compound	symmetry	system	method	remark	result	experiment
SnBr2 (tin bromide)	Pnnm	-	r2SCAN+rVV10	-	calculated energy band gap 1.8 eV	SnBr2 (Pnma): band gap = 3.4 eV (powder, 300 K, diffuse reflectance)
Rb2AgCuF6 (rubidium silver copper fluoride)	I4/mmm	ISPIN = 1	r²SCAN	-	density 5.03 g/cm^3; cohesive energy per atom 3.57 eV/atom; density of states at the Fermi level 0.241 per eV per atom	-
NaTlS (sodium thallium sulfide)	R-3m	-	r2SCAN+rVV10	-	incompressibility 23 GPa	-
orthorhombic K2O4S	-	-	r²SCAN	-	atomic volume 15 Å³/atom	volume = 15.17 Å³/atom (50 K, diffraction)
BaIn2Te4 (barium indium telluride)	I422	-	r2SCAN+rVV10	-	density 5.57 g/cm^3; energy relative to competing phases 12 meV atom⁻¹; cohesive energy per atom 3.45 eV/atom	-
AsSU	P4/nmm	-	r2SCAN+rVV10	the magnetic order is undecided	net magnetic moment μ 0.9 μB per atom	saturation moment per atom = 0.39 μB (4.2 K, spontaneous moment from easy-axis magnetisation)
Rb3Sb7 (rubidium antimonide)	R-3	-	r2SCAN+rVV10	-	ΔHf -0.3 eV/atom	-
F3MoNNa	Cc	-	a study of an altermagnet's splitting in HSE06 (with r2SCAN's k-mesh correction)	-	average altermagnetic spin splitting (HSE06) 0.014 eV	-
Sn-Bi compound SnBi2	P-3m1	-	r²SCAN	-	net magnetic moment μ 0.0 μB per atom	-
211 MAX phase CLu2Sn	-	-	r²SCAN	-	density 9.73 g/cm^3; energy relative to competing phases -55 meV atom⁻¹; cohesive energy per atom 5.60 eV/atom; density of states at the Fermi level 0.29 per eV per atom	-
NaCoO2 (sodium cobalt oxide)	Pna21	-	r2SCAN+U	-	density 3.56 g/cm^3; energy relative to competing phases 130 meV atom⁻¹	-
CaPbF6 (calcium lead fluoride)	Fm-3m	-	r²SCAN	-	net magnetic moment μ 0.0 μB per atom	-
Ho2MgSi2 (holmium magnesium silicide)	P4/mbm	-	PBE	-	atomic volume 21 Å³/atom	-
CsCuSe3 (cesium copper selenide)	C2/c	-	r2SCAN+rVV10	-	net magnetic moment μ 0.0 μB per atom	-
NNb2Te2	R-3m	-	PBE	-	net magnetic moment μ 0.0 μB per atom	-
Th-Al compound ThAl	Cmcm	-	r²SCAN	-	ΔHf -0.4 eV/atom	-
LaTiNbO6 (lanthanum titanium niobium oxide)	C2	-	r²SCAN	-	calculated energy band gap 3.9 eV	-
TcCo3P2	P21/m	-	r2SCAN+rVV10	-	density 8.43 g/cm^3; energy relative to competing phases 28 meV atom⁻¹; cohesive energy per atom 5.27 eV/atom; density of states at the Fermi level 0.11 per eV per atom	-
Ti5O9 (titanium oxide)	P4/m	-	r2SCAN+U	-	maximum local magnetic moment 0.36 Bohr magnetons; magnetisation μ0M 0.14 T; energy gain of the FM state over the most stable alternative spin configuration 6 meV per magnetic atom	-
NaHSe	Ama2	-	HSE06	-	calculated min. direct gap 3.32 eV	-
RbLiHfF6 (rubidium lithium hafnium fluoride)	F-43m	-	r2SCAN+rVV10	-	net magnetic moment μ 0.0 μB per atom	-
Ba2Nb5O9	P4/mmm	-	PBE	-	net magnetic moment μ 0.0 μB per atom	-
BaEu2ZnO5 (barium europium zinc oxide)	Immm	-	r²SCAN	-	ΔHf -2.7 eV/atom	-
Hg2AlCl4 (mercury aluminum chloride)	P-1	-	r2SCAN+D4	-	ΔHf -1.3 eV/atom	-
Ba-Pt-Cd compound BaPt2Cd7	P6/mmm	-	r²SCAN	-	ΔHf -0.3 eV/atom	-
SrGdMnO4 (strontium gadolinium manganese oxide)	I4mm	-	r2SCAN+U+rVV10	the magnetic order is undecided	net magnetic moment μ 0.0 μB per atom	-
CdTe	Cmcm	-	PBE	-	net magnetic moment μ 0.0 μB per atom	-
AlAsO4	P3121	-	HSE06	-	calculated energy band gap 6.3 eV	-
Pt4Sn6Sb3Te3	R3	-	r²SCAN	-	density 8.71 g/cm^3; cohesive energy per atom 3.93 eV/atom; density of states at the Fermi level 0.42 per eV per atom	-
BeGaReO6	P21	-	r2SCAN+rVV10	-	density 5.04 g/cm^3; cohesive energy per atom 5.61 eV/atom	-
Cs-Tl compound CsTl	I4/mmm	-	PBE	-	atomic volume 53 Å³/atom	-
I6Na2Te	P-31c	-	r2SCAN+rVV10	-	calculated energy band gap 2.2 eV	-